{"compound": "NaBaSrO6At", "space_group": "F-43m", "method": "DFT-PBEsol", "atomic volume [A^3/atom]": 14.7}
{"compound": "Bi2Ga2Ni4ZrHf3", "space_group": "C2", "method": "PET-OMat-S (machine-learned potential)", "atomic volume [A^3/atom]": 18.7}
{"compound": "Fe3Pt6MnNi2", "space_group": "C2/m", "method": "HSE12s", "remark": "not the ground state", "atomic volume [A^3/atom]": 14.7}
{"compound": "Mn4ScLuC4", "space_group": "F222", "method": "MACE-MPA-0 (machine-learned potential)", "atomic volume [A^3/atom]": 10.9}
{"compound": "TlCdBr3", "space_group": "Pnma", "method": "DFT-HSE06", "atomic volume [A^3/atom]": 31.7, "measured": "volume = 29.86 Å³/atom (diffraction)"}
{"compound": "BiZrY", "space_group": "I4/mmm", "method": "DFT-PBEsol", "atomic volume [A^3/atom]": 25.5}
{"compound": "Na2CdSiSeS3", "space_group": "Cm", "method": "DFT-HSE06", "atomic volume [A^3/atom]": 21.9}
{"compound": "Cr2NiS4", "space_group": "C2/m", "method": "DFT-r2SCAN", "remark": "doubtful", "atomic volume [A^3/atom]": 16.6}
{"compound": "GaAl5P4As2", "space_group": "Cm", "method": "DFT-r2SCAN", "atomic volume [A^3/atom]": 21.2}
{"compound": "AlNiCoNb", "space_group": "F-43m", "method": "PET-OMat-S (machine-learned potential)", "atomic volume [A^3/atom]": 13.3}
{"compound": "Fe3W2P", "space_group": "P63/mmc", "method": "DFT-r2SCAN", "atomic volume [A^3/atom]": 12.5}
{"compound": "AlNaSi", "space_group": "P4/nmm", "method": "DFT-PBEsol", "atomic volume [A^3/atom]": 20.6, "measured": "volume = 21.03 Å³/atom (diffraction)"}